Relaxed structures from a DFT study of Ca on Ga's site in GaP (F-43m)

They can include metastable forms and reference structures, such as a clean host or a free molecule. Learned potentials proposed many of the starting structures, and made any amorphous part.

A periodic cell (CaGa63P64, charge +1), relaxed in r2SCAN:
128
Lattice="-10.904 0 10.904 0 10.904 10.904 -10.904 10.904 0" pbc="T T T"
P -9.554 9.589 4.014
P -12.221 12.26 4.011
P -4.085 4.088 4.065
P -6.819 6.821 4.065
Ga -2.694 2.726 5.391
Ga -5.446 5.462 5.42
Ga -8.182 8.214 5.391
Ga -10.895 10.919 5.429
Ga -2.722 8.184 5.463
Ga -8.171 13.634 5.535
Ga -0.059 5.521 5.559
Ga -5.381 10.847 5.561
P -9.56 6.858 6.748
P -14.953 12.253 6.749
P -6.821 4.089 6.756
P -4.098 6.807 6.812
P -6.839 9.517 6.83
P -12.262 9.551 6.788
P -9.554 12.254 6.834
P -12.294 14.97 6.833
Ga -5.436 2.712 8.064
Ga -8.198 5.474 8.066
Ga -2.728 5.457 8.171
Ga -10.909 8.189 8.16
Ga -5.449 8.181 8.168
Ga -13.625 10.904 8.162
Ga -8.18 10.901 8.193
Ga -10.908 13.629 8.193
Ga -5.435 13.625 8.199
Ga -8.179 16.369 8.196
P -9.613 4.152 9.403
P -17.663 12.199 9.401
P -12.269 6.821 9.518
P -6.88 6.813 9.509
P -14.992 9.543 9.521
P -9.55 9.535 9.542
P -4.102 9.533 9.541
P -12.274 12.258 9.542
P -6.818 12.266 9.546
P -14.999 14.927 9.513
P -9.543 14.992 9.544
P -12.275 17.708 9.54
Ga -8.138 2.775 10.484
Ga -5.295 5.613 10.668
Ga -16.351 5.453 10.905
Ga -10.916 5.467 10.891
Ga -2.76 8.147 10.888
Ga -13.631 8.18 10.89
Ga -8.197 8.19 10.923
Ga -16.348 10.9 10.891
Ga -10.911 10.898 10.909
Ga -5.451 10.907 10.903
Ga -13.619 13.612 10.925
Ga -8.18 13.631 10.906
Ga -10.903 16.358 10.901
Ca -21.459 11.193 11.364
P -12.266 4.096 12.246
P -17.719 9.547 12.245
P -14.988 6.825 12.26
P -9.553 6.806 12.268
P -12.276 9.533 12.265
P -6.82 9.542 12.262
P -15.002 12.255 12.27
P -9.546 12.262 12.261
P -4.083 12.268 12.256
P -12.265 14.987 12.263
P -6.815 14.996 12.261
P -15.042 17.667 12.291
P -9.545 17.728 12.255
P -12.381 20.34 12.305
P -18.163 14.542 12.53
P -19.745 12.972 12.647
Ga -13.63 5.462 13.623
Ga -16.352 8.183 13.623
Ga -10.915 8.179 13.635
Ga -5.476 8.185 13.632
Ga -13.629 10.894 13.636
Ga -8.186 10.902 13.627
Ga -2.755 10.861 13.607
Ga -10.906 13.621 13.628
Ga -5.452 13.627 13.611
Ga -13.622 16.33 13.634
Ga -8.186 16.36 13.61
Ga -10.954 19.058 13.606
Ga -10.882 2.913 13.726
Ga -8.284 5.464 13.722
Ga -18.9 10.93 13.734
Ga -16.34 13.524 13.725
P -12.277 6.819 15.002
P -14.991 9.533 15.002
P -9.545 9.532 14.985
P -12.274 12.261 14.989
P -6.812 12.262 14.975
P -15.016 14.986 14.986
P -9.546 14.995 14.975
P -17.724 17.694 14.981
P -12.275 17.704 14.998
P -15.008 20.438 14.995
P -17.636 12.228 15.177
P -20.484 15.071 15.176
Ga -8.193 8.16 16.344
Ga -5.462 10.891 16.333
Ga -8.198 13.611 16.322
Ga -10.918 16.343 16.334
Ga -13.633 19.081 16.348
Ga -10.914 10.891 16.351
Ga -13.647 13.612 16.351
Ga -16.361 16.353 16.367
P -12.267 9.539 17.732
P -9.55 12.259 17.695
P -12.292 15.003 17.68
P -14.989 17.72 17.713
P -17.703 20.416 17.672
P -14.959 12.255 17.767
P -17.704 15.003 17.756
P -20.45 17.744 17.757
Ga -8.199 10.826 19.003
Ga -10.984 13.601 19.017
Ga -13.587 10.911 19.13
Ga -13.637 16.35 19.074
Ga -21.798 19.114 19.116
Ga -16.359 19.075 19.073
P -12.255 12.293 20.443
P -20.402 20.436 20.415
P -14.992 15.007 20.455
P -17.697 17.712 20.453
Ga -13.628 13.615 21.762
Ga -19.091 19.074 21.758

A periodic cell (CaGa26P27, charge +1), relaxed in HSE06 with forces of up to 0.14 eV/Å left:
54
Lattice="-8.178 0 8.178 0 8.178 8.178 -8.178 8.178 0" pbc="T T T"
Ga -5.502 2.904 2.682
Ga -2.83 0.318 2.804
Ga -8.252 5.442 2.903
P -4.096 4.174 4.083
P -6.832 6.859 4.108
P -9.531 9.651 4.165
Ga -5.337 0.255 5.322
Ga -2.696 2.904 5.487
Ga -10.859 5.4 5.491
Ga -5.488 5.476 5.47
Ga -8.197 8.204 5.474
P -6.827 4.061 6.809
P -9.536 6.817 6.818
P -4.125 6.861 6.811
P -12.192 9.631 6.808
P -6.842 9.592 6.821
P -9.492 12.467 6.873
Ga -13.477 5.455 8.108
Ga -5.561 2.623 8.184
Ga -8.184 5.427 8.165
Ga -2.921 5.448 8.236
Ga -10.884 8.202 8.159
Ga -5.496 8.204 8.173
Ga -8.192 10.976 8.169
Ca -8.208 15.409 8.199
P -15.106 9.378 9.436
P -9.544 4.073 9.528
P -6.836 6.817 9.518
P -12.249 6.857 9.525
P -9.532 9.584 9.516
P -4.189 9.654 9.508
P -12.361 12.146 9.531
P -6.89 12.458 9.476
P -10.077 14.78 10.063
Ga -8.159 2.647 10.797
Ga -5.508 5.402 10.838
Ga -10.886 5.48 10.871
Ga -13.668 8.232 10.864
Ga -8.178 8.201 10.865
Ga -10.928 10.878 10.912
P -9.543 6.86 12.235
P -6.823 9.628 12.175
P -14.999 12.17 12.181
P -12.232 14.88 12.215
P -12.277 9.506 12.262
P -9.546 12.147 12.347
Ga -8.12 5.46 13.456
Ga -13.624 10.888 13.604
Ga -10.879 8.237 13.655
Ga -8.201 10.797 13.723
P -14.528 14.817 14.513
P -12.201 12.169 14.983
P -9.448 9.377 15.096
Ga -10.814 10.825 16.319

A periodic cell (CaGa26P27, net moment 1 μB), relaxed in HSE06:
54
Lattice="-8.178 0 8.178 0 8.178 8.178 -8.178 8.178 0" pbc="T T T"
Ga -5.479 2.809 2.701
Ga -2.804 0.147 2.783
Ga -8.208 5.414 2.837
P -4.098 4.137 4.078
P -6.828 6.847 4.088
P -9.539 9.601 4.11
Ga -5.391 0.133 5.372
Ga -2.722 2.808 5.456
Ga -10.899 5.448 5.455
Ga -5.477 5.474 5.453
Ga -8.197 8.199 5.453
P -6.825 4.087 6.808
P -9.545 6.823 6.81
P -4.11 6.845 6.806
P -12.246 9.597 6.813
P -6.829 9.571 6.807
P -9.524 12.355 6.828
Ga -13.528 5.425 8.142
Ga -5.522 2.684 8.191
Ga -8.185 5.449 8.168
Ga -2.853 5.42 8.185
Ga -10.903 8.199 8.159
Ga -5.475 8.2 8.174
Ga -8.191 10.937 8.167
Ca -8.188 15.695 8.209
P -9.547 4.089 9.529
P -12.266 6.846 9.528
P -6.826 6.824 9.527
P -15.043 9.492 9.493
P -9.546 9.568 9.529
P -4.132 9.601 9.521
P -12.337 12.207 9.534
P -6.851 12.354 9.504
P -9.932 14.74 9.913
Ga -8.16 2.691 10.835
Ga -10.899 5.477 10.879
Ga -5.472 5.452 10.882
Ga -13.655 8.238 10.875
Ga -8.179 8.198 10.883
Ga -10.924 10.904 10.907
P -9.548 6.846 12.248
P -6.83 9.596 12.226
P -14.998 12.213 12.202
P -12.273 9.527 12.261
P -9.55 12.2 12.324
P -12.27 14.991 12.255
Ga -8.161 5.431 13.509
Ga -10.89 8.238 13.644
Ga -13.626 10.907 13.609
Ga -8.209 10.853 13.69
P -14.654 14.777 14.636
P -9.5 9.475 15.039
P -12.215 12.209 14.983
Ga -10.848 10.861 16.321

A periodic cell (CaGa26P27, charge -1), relaxed in HSE06:
54
Lattice="-8.178 0 8.178 0 8.178 8.178 -8.178 8.178 0" pbc="T T T"
P -4.1 4.099 4.075
P -6.827 6.816 4.071
P -9.552 9.546 4.077
Ga -2.734 2.734 5.441
Ga -5.466 5.462 5.444
Ga -8.189 8.18 5.436
P -6.821 4.088 6.803
P -9.552 6.812 6.799
P -4.095 6.818 6.806
P -12.277 9.546 6.799
P -6.816 9.544 6.796
P -9.546 12.272 6.806
Ga -5.457 2.732 8.181
Ga -2.782 5.411 8.176
Ga -8.183 5.452 8.164
Ga -10.914 8.184 8.161
Ga -5.459 8.18 8.171
Ga -8.183 10.907 8.166
Ca -8.2 16.166 8.233
P -9.547 4.091 9.528
P -12.277 6.819 9.525
P -6.816 6.808 9.535
P -9.551 9.546 9.533
P -4.096 9.545 9.532
P -12.293 12.242 9.523
P -6.826 12.276 9.529
P -14.901 9.659 9.632
P -9.777 14.78 9.749
Ga -8.17 2.739 10.9
Ga -10.907 5.463 10.885
Ga -13.627 8.209 10.902
Ga -8.18 8.181 10.894
Ga -2.775 8.177 10.932
Ga -10.918 10.908 10.901
Ga -5.466 10.908 10.889
Ga -13.63 13.621 10.898
Ga -8.205 13.59 10.939
P -15.006 12.253 12.246
P -9.545 6.818 12.256
P -12.269 9.53 12.261
P -6.821 9.543 12.261
P -9.541 12.238 12.281
P -12.28 14.997 12.265
Ga -8.169 5.425 13.583
Ga -10.912 8.207 13.616
Ga -5.437 8.171 13.596
Ga -13.627 10.909 13.61
Ga -8.203 10.901 13.626
Ga -10.914 13.621 13.614
P -14.834 14.832 14.81
P -9.631 9.634 14.905
P -12.258 12.25 14.989
Ga -10.912 10.909 16.327
Ga -13.603 13.602 16.324

A periodic cell (CaGa26P27, charge +1), relaxed in DD-RSH-CAM with forces of up to 0.10 eV/Å left:
54
Lattice="-8.178 0 8.178 0 8.178 8.178 -8.178 8.178 0" pbc="T T T"
Ga -5.51 2.916 2.676
Ga -2.838 0.347 2.813
Ga -8.257 5.444 2.911
P -4.097 4.179 4.079
P -6.834 6.862 4.111
P -9.526 9.664 4.176
Ga -5.324 0.275 5.31
Ga -2.692 2.92 5.493
Ga -10.858 5.393 5.49
Ga -5.489 5.476 5.47
Ga -8.198 8.204 5.477
P -6.827 4.062 6.81
P -9.537 6.812 6.816
P -4.132 6.864 6.815
P -12.182 9.639 6.812
P -6.842 9.6 6.819
P -9.487 12.483 6.879
Ga -13.47 5.458 8.105
Ga -5.57 2.611 8.18
Ga -8.187 5.422 8.168
Ga -2.928 5.449 8.239
Ga -10.878 8.2 8.159
Ga -5.501 8.206 8.175
Ga -8.191 10.98 8.172
Ca -8.209 15.363 8.201
P -15.129 9.354 9.412
P -9.546 4.068 9.529
P -6.832 6.809 9.518
P -12.248 6.862 9.525
P -9.535 9.591 9.518
P -4.198 9.666 9.502
P -12.367 12.137 9.525
P -6.894 12.478 9.473
P -10.098 14.786 10.084
Ga -8.156 2.637 10.791
Ga -5.506 5.393 10.839
Ga -10.884 5.483 10.869
Ga -13.675 8.232 10.859
Ga -8.175 8.2 10.858
Ga -10.931 10.882 10.916
P -9.541 6.866 12.231
P -6.827 9.634 12.167
P -15.002 12.165 12.179
P -12.225 14.875 12.209
P -12.276 9.499 12.262
P -9.541 12.137 12.353
Ga -8.117 5.464 13.451
Ga -13.62 10.889 13.601
Ga -10.875 8.232 13.662
Ga -8.198 10.785 13.732
P -14.513 14.826 14.498
P -12.197 12.164 14.985
P -9.426 9.35 15.117
Ga -10.806 10.814 16.316

A periodic cell (CaGa26P27, net moment 1 μB), relaxed in DD-RSH-CAM with forces of up to 0.17 eV/Å left:
54
Lattice="-8.178 0 8.178 0 8.178 8.178 -8.178 8.178 0" pbc="T T T"
Ga -5.483 2.815 2.697
Ga -2.803 0.156 2.782
Ga -8.208 5.414 2.842
P -4.098 4.137 4.078
P -6.825 6.851 4.085
P -9.535 9.607 4.112
Ga -5.391 0.142 5.372
Ga -2.718 2.814 5.46
Ga -10.9 5.45 5.454
Ga -5.477 5.476 5.453
Ga -8.197 8.198 5.453
P -6.824 4.086 6.807
P -9.545 6.822 6.81
P -4.109 6.849 6.803
P -12.242 9.603 6.816
P -6.829 9.572 6.807
P -9.52 12.364 6.832
Ga -13.523 5.425 8.142
Ga -5.53 2.677 8.193
Ga -8.185 5.447 8.168
Ga -2.857 5.42 8.185
Ga -10.902 8.198 8.159
Ga -5.475 8.199 8.173
Ga -8.191 10.938 8.166
Ca -8.188 15.672 8.21
P -9.548 4.089 9.53
P -12.268 6.849 9.531
P -6.826 6.823 9.527
P -15.063 9.472 9.473
P -9.546 9.569 9.529
P -4.136 9.607 9.517
P -12.341 12.203 9.533
P -6.855 12.363 9.5
P -9.935 14.739 9.916
Ga -8.158 2.685 10.827
Ga -10.9 5.478 10.879
Ga -5.47 5.453 10.884
Ga -13.661 8.245 10.869
Ga -8.179 8.197 10.882
Ga -10.924 10.905 10.908
P -9.552 6.85 12.249
P -6.834 9.601 12.223
P -14.999 12.21 12.197
P -12.273 9.525 12.261
P -9.549 12.196 12.329
P -12.27 14.999 12.255
Ga -8.161 5.431 13.505
Ga -13.625 10.907 13.608
Ga -10.884 8.244 13.651
Ga -8.21 10.845 13.699
P -14.652 14.777 14.634
P -12.21 12.205 14.984
P -9.479 9.455 15.06
Ga -10.839 10.854 16.319

A periodic cell (CaGa26P27, charge -1), relaxed in DD-RSH-CAM:
54
Lattice="-8.178 0 8.178 0 8.178 8.178 -8.178 8.178 0" pbc="T T T"
P -4.1 4.099 4.074
P -6.826 6.819 4.07
P -9.551 9.547 4.077
Ga -2.733 2.735 5.441
Ga -5.466 5.463 5.443
Ga -8.19 8.18 5.436
P -6.821 4.089 6.802
P -9.552 6.812 6.799
P -4.095 6.819 6.805
P -12.276 9.547 6.8
P -6.816 9.544 6.796
P -9.545 12.274 6.806
Ga -5.461 2.729 8.179
Ga -2.782 5.412 8.174
Ga -8.183 5.451 8.165
Ga -10.914 8.183 8.162
Ga -5.459 8.179 8.171
Ga -8.183 10.907 8.166
Ca -8.203 16.16 8.236
P -9.548 4.092 9.529
P -12.279 6.821 9.525
P -6.816 6.807 9.536
P -9.551 9.546 9.534
P -4.097 9.547 9.53
P -12.295 12.241 9.521
P -6.826 12.279 9.527
P -14.91 9.65 9.623
P -9.776 14.781 9.748
Ga -8.171 2.737 10.897
Ga -10.908 5.464 10.885
Ga -13.628 8.21 10.9
Ga -8.179 8.181 10.894
Ga -2.775 8.181 10.93
Ga -10.918 10.909 10.901
Ga -5.467 10.91 10.888
Ga -13.628 13.621 10.899
Ga -8.203 13.59 10.939
P -15.006 12.252 12.244
P -9.545 6.819 12.257
P -12.268 9.53 12.261
P -6.821 9.545 12.26
P -9.539 12.236 12.283
P -12.281 15.001 12.266
Ga -8.169 5.426 13.583
Ga -10.909 8.208 13.619
Ga -5.44 8.174 13.598
Ga -13.627 10.909 13.61
Ga -8.202 10.897 13.63
Ga -10.914 13.621 13.613
P -14.841 14.839 14.817
P -9.62 9.623 14.915
P -12.256 12.249 14.99
Ga -10.908 10.906 16.327
Ga -13.603 13.603 16.323
